Within PBEsol, Sb_Si (site 4 of 6) in SiC [#8] (16.7% Sb) is found to have a cell length a of 16.47 Å, a length of lattice vector b of 3.136 Å, a unit cell dimension c of 5.566 Å, an average distance from the dopant site to its 2 nearest neighbors of 2.121 Å and a per-atom volume change ΔV/V0 of 6.744 %.
A two-dimensional structure of Bi₃SbSe₃Te₃ was studied in RPBE, where its computed max. energy gap near EF equals 0.629 eV and its computed gap between the highest occupied and lowest unoccupied levels equals 0.629 eV.
Within PBE, rock-salt TlBr (001) [#225] (13.5 Å film) is found to have an electron affinity χ of 2.76 eV.
A neutral Se vacancy (site 2 of 4) in ZrSnSe4 [P-3m1] (36-atom cell) was studied in PBE+D3(BJ), where its average outward relaxation of the first-neighbor shell around the defect equals 0.331 Å and its maximum atomic displacement in the host lattice equals 0.358 Å.
Within r²SCAN, NbWO₄ [#187] (under +1.5% of biaxial strain in the (0001) plane) (remark: doubtful) is found to have an average DOS within approximately ±0.4 eV of the Fermi level of 0.323 states/eV per atom.
Ti_Ta in ZrTa₂C₃ [#164] (1 in 8) was studied in PBE, where its average DOS within approximately ±0.4 eV of the Fermi level equals 0.280 states/eV per atom.
The (100) surface of orthorhombic NiGe [Pnma] (5.3 Å film) was studied in PBE, where its surface energy γ equals 1.69 J/m^2.
cubic SrF₂ (111) (10.2 Å film) was studied in r²SCAN, where its electron affinity χ equals 0.88 eV.
Within r²SCAN, neutral Al_Cu (next to 7 Al and 4 Cu) in AgCu₄Al₅ [#8] (30-atom cell) is found to have an average DOS within approximately ±0.4 eV of the Fermi level of 0.216 states/eV per atom.
The (11-20) surface of MgZnO2 [P3m1] (9.8 Å film) was studied in WC, where its ionization potential equals 5.75 eV.
Within PBEsol, the (100) surface of rutile MgF2 [P42/mnm] (4.6 Å film) is found to have a surface energy γ of 0.76 J/m^2.
Within LDA, neutral Hᵢ in zinc-blende GaN [#216] (32-atom cell, Ga-rich) is found to have an energy of formation of 2.67 eV.
TaNbC [P3m1] was studied in r²SCAN (remark: doubtful), where its average Fermi velocity equals 3.758 10⁵ m/s.
Within PBEsol, neutral V_P (next to 2 B) in B₃AlP₄ [#115] (32-atom cell, from the pure elements) is found to have an energy of formation of 2.81 eV.
Pb₅CdTe₆ [#12] was studied in PBEsol (remark: doubtful: the gap is so narrow that the bands may be inverted), where its electron effective mass equals 0.17 m0.
Within PBE+D3(BJ), a neutral S vacancy in Pt2SSe3 [P3m1] (24-atom cell) is found to have an average outward relaxation of the first-neighbor shell around the defect of 0.044 Å and a maximum atomic displacement in the host lattice of 0.163 Å.
As measured, ZnSe0.5Te0.5 (alloy, F-43m) has a band gap of 2.3 eV. Within HSEsol, Zn2SeTe [P3m1] is found to have a computed direct gap Eg,dir of 1.391 eV.
Within PBE+D3(BJ), a neutral W vacancy in WMoTe4 [P21/m] (24-atom cell, from the pure elements) is found to have an energy of formation of 1.78 eV.
Na₂La₂Sb₂O (100) [#44] (11.7 Å film) was studied in PBE (remark: doubtful), where its work function equals 3.22 eV.
Cd₄S₃Se (010) [#8] (6.4 Å film) was studied in PBE+D3, where its surface energy γ equals 0.56 J/m^2.
Within r²SCAN, neutral V_Nb (site 1 of 2) in HfNb₂TiSi₄ [#160] (32-atom cell, from the pure elements) is found to have an energy of formation of 2.17 eV.
In experiments on NiWO4 (P2/c), the volume is 10.65 Å³/atom (diffraction). Within PET-OMat-S (machine-learned potential), wolframite NiWO₄ is found to have a volume per atom of 11.2 Å³/atom.
Within PBE, Ti_Bi (site 2 of 2) in a sheet of GeBi₂Te₄ (1 in 8) (remark: doubtful) is found to have a net spin magnetic moment per cell of 1 μ_B.
Experimentally, NaYS2 (R-3m) has a band gap of 4.01 eV (doped, band edge in photoluminescence excitation). NaYS₂ [#166] was studied in PBE, where its computed Eg equals 2.29 eV.